Calculated properties

compound; space group; experimental value; functional; result
orthorhombic Hf₃GeN; Cmcm, no. 63; -; r2SCAN meta-GGA; E_form -1.2 eV/atom
cubic TcAs; P2₁3, no. 198; -; r2SCAN meta-GGA; average volume per atom 15 Å³ per atom
triclinic Ti₁₈Al₅Sn₇N₉; P1, no. 1; -; r2SCAN meta-GGA; total magnetic moment per atom 0.0 μ_B/atom
stillwellite-type strontium borophosphate; -; volume 11.75 Å³/atom (diffraction); r2SCAN meta-GGA; average volume per atom 12 Å³ per atom
monoclinic copper(II) tantalate (CuTa₂O₆); P2₁/c, no. 14; -; HSE06 hybrid DFT; "highest magnetic moment on any atom 0.78 μ_B; magnetisation μ0M 0.00 T; magnetic energy difference ΔE = E_other − EFM (lowest-energy other order) -2 meV per magnetic atom"
trigonal Ba₂₄InSb₇(BO₃)₈; P-3m1, no. 164; -; r2SCAN meta-GGA; calculated band gap 0.4 eV
monoclinic Ca₉Ge₂S₈; Cm, no. 8; -; r2SCAN meta-GGA; total magnetic moment per atom 0.0 μ_B/atom
CdSnO3; R3c; CdSnO3 (perovskite): band gap 3.0 eV; HSE06 hybrid DFT; calculated band gap 2.5 eV